GFN1-xTB (tight binding) gives C₅Si₄Sn (I4̄m2, no. 119) (-1.5% biaxial strain in the (001) plane) a volume per atom of 11 Å³ per atom.
DFT (PBEsol) predicts that silver telluride (Cmce, no. 64) has a volume per atom of 23 Å³ per atom. Experiment gives Ag2Te (P21/c) a volume of 22.58 Å³/atom (295 K, diffraction).
DFT (PBEsol) gives AlCNb₂ MAX phase (P6₃/mmc, no. 194) (+0.8% biaxial strain in the (11-20) plane) a volume per atom of 14 Å³ per atom.
MACE-MPA-0 (machine-learned potential) predicts that CeCu₂LaSn₂ (P3̄m1, no. 164) (+1.5% biaxial strain in the (11-20) plane) has a volume per atom of 25 Å³ per atom.
DFT-LDA gives bcc sodium (at 6 GPa) a volume per atom of 24 Å³ per atom. Measurements on Na (Im-3m) at ambient pressure find a volume of 37.71 Å³/atom (5 K, diffraction).
DFT (PBE) predicts that strontium (Im3̄m, no. 229) has a volume per atom of 54 Å³ per atom. Measurements on Sr (Fm-3m) find a volume of 56.32 Å³/atom (diffraction).
DFT (PBEsol) gives GePb (F4̄3m, no. 216) a volume per atom of 32 Å³ per atom.
DFT (PBEsol) predicts that Nb₂O₈TiV (Cm, no. 8) (-1.6% biaxial strain in the (001) plane) has a volume per atom of 12 Å³ per atom.